Task: estimate the DFT (r2SCAN) result for theta-TaN.
Answer: volume 10.8 Å³ per atom
Measurements on it find a volume of 10.78 Å³/atom (diffraction).

Task: estimate the DFT (r2SCAN) result for B19 PtMo.
Answer: volume 15.1 Å³ per atom

Task: estimate the HSE06+D3 result for wurtzite BiIn.
Answer: volume 36.3 Å³ per atom
In experiments on BiIn (P4/nmm), the volume is 29.88 Å³/atom (diffraction).

Task: estimate the DFT (r2SCAN) result for cubic Laves phase Cr₂Ti.
Answer: volume 13.2 Å³ per atom
In experiments on Cr2Ti (P63/mmc), the volume is 14.05 Å³/atom (diffraction).